GFN1-xTB (tight binding) predicts that Ga₂AlBP₄ in Cm has a cell volume per atom of 19 Å3/atom.
PBEsol gives ordered Cd₀.₅Zn₀.₅S in R3m a cell volume per atom of 22 Å3/atom.
As measured, CdS (P63mc) has a volume of 25.12 Å³/atom (diffraction). PBEsol gives hexagonal CdS a cell volume per atom of 25 Å3/atom.
WC predicts that ordered Cs₀.₅K₀.₅ in Pm-3m (remark: doubtful: the pseudopotential, basis or grid may have caused an error) has a cell volume per atom of 73 Å3/atom.
Experimentally, CaTiO3 (I4/mcm) has a volume of 11.76 Å³/atom (298 K, diffraction). PBE predicts that tetragonal CaTiO₃ has a cell volume per atom of 11 Å3/atom.
PBE gives Ir2B3 in C2/m a cell volume per atom of 10 Å3/atom.
MACE-MPA-0 (machine-learned potential) gives TiMoN in I4₁md a cell volume per atom of 12 Å3/atom.
PBEsol predicts that ThGe₂ in Cmmm has a cell volume per atom of 23 Å3/atom.
PET-MAD-S 1.6 (machine-learned potential) predicts that ordered InAlSe₁.₅S₁.₅ in C2 has a cell volume per atom of 21 Å3/atom.
PBE predicts that ordered Ga₀.₂Al₀.₈P in R3m has a cell volume per atom of 21 Å3/atom.
MACE-MPA-0+D3(BJ) (machine-learned potential) gives BiSi₂NbO₈ in I-4m2 a cell volume per atom of 12 Å3/atom.
MACE-MPA-0 (machine-learned potential) gives TiCo2Be in Fm-3m a cell volume per atom of 11 Å3/atom.
EAM (force field) gives AgCuAl2 in P4mm a cell volume per atom of 16 Å3/atom.
PBEsol gives ordered Ta₀.₅Nb₀.₅C in R-3m a cell volume per atom of 11 Å3/atom.
Experimentally, HfO2 (P21/c) has a volume of 11.53 Å³/atom (diffraction). r2SCAN gives HfO2 in C2/m a cell volume per atom of 14 Å3/atom.
PET-OMAD-S (machine-learned potential) predicts that PdPBr in P2₁2₁2₁ has a cell volume per atom of 20 Å3/atom.